DFT results

formula	symmetry	system	theory	remark	result	observed
VAu₄	I4/m, #87	+1.2% biaxial strain parallel to (110)	LDA	-	volume 16 Å³ per atom	-
ThCr2Si2-type BaRh₂As₂	-	uniaxial strain ∥ [100]: +2%	r²SCAN	-	lattice constant c 12.92 Å; density 7.593 g/cm³; mean distance to the nearest neighbour 2.640 Å; shortest distance from As to its first shell of neighbours 2.440 Å; longest distance from As to its first shell of neighbours 2.464 Å; mean transverse strain -0.628 %	unstrained BaRh2As2 (tetragonal ThCr2Si2 type, I4/mmm): a = 4.053, c = 12.77 Å (single crystal X-ray diffraction)
LuGa₃	Pm3̄m, #221	-	PBE	-	density of states within about 0.2 eV of the Fermi level 0.381 states/eV per atom; mean Fermi velocity 8.028 10⁵ m/s	-
stage-2 lithiated graphite (LiC₁₂)	-	-	LDA	-	energy of formation 0.0 eV per atom	-
TaCr₄CN₄	P3m1, #156	at the lattice parameters of TaNb₄CN₄	PBE	-	density of states within about 0.2 eV of the Fermi level 0.620 states/eV per atom; spin polarisation near the Fermi level 5.67 %; largest spin moment on one atom 2.734 μB	-
NaPF₆	R3̄, #148	-	PBEsol	doubtful	Poisson's ratio (Hill average) 0.135	-
KH	Fm-3m	-	PBE	-	volume 23 Å³ per atom	volume 23.15 Å³/atom (diffraction)
TaWSi₄	C2/m, #12	uniaxial strain ∥ [100]: -1.5%	PBE	-	density of states within about 0.2 eV of the Fermi level 0.234 states/eV per atom; energy relative to the unstrained cell 4.455 meV/atom; uniaxial stress, positive in tension -6.824 GPa	-
PdAu₂In	P3m1, #156	pressurized to 8 GPa	MACE-MPA-0 (machine-learned potential)	-	volume 18 Å³ per atom	-
Ga₃Al₃NAs₅	Pm, #6	uniaxial strain ∥ [001]: +2.4%	PBEsol	-	longest distance from Al to its first shell of neighbours 2.444 Å; mean transverse strain -0.692 %	-
MgZn₂O₃	C2, #5	C2-type order, 50% pairs of dissimilar atoms	PBE	-	density 4.565 g/cm³; mean distance to the nearest neighbour 1.992 Å; lattice constant a 10.35 Å; lattice constant b 4.619 Å; lattice constant c 6.524 Å; β of the conventional cell 108.7 °	-
LiEu₄Sb₂	I4̄2d, #122	-	PBE+U	-	largest spin moment on one atom 6.780 μB	-
wurtzite InN	P6₃mc, #186	-	PBEsol	-	volume 15 Å³ per atom	volume 15.39 Å³/atom (diffraction)
Ge₄SnSiN₈	R3m, #160	+0.5% biaxial strain parallel to (0001)	r²SCAN	-	hole mass (harmonic mean over directions) 0.742 m_e; energy relative to the unstrained cell 0.952 meV/atom; mean in-plane stress, positive in tension 2.972 GPa	-
Al₄HfZrC₅	R3m, #160	-2.4% biaxial strain parallel to (0001)	vdW-DF2	-	density of states within about 0.4 eV of the Fermi level 0.149 states/eV per atom	-
MnPtAgPb	F4̄3m, #216	-	LDA	-	volume 17 Å³ per atom	-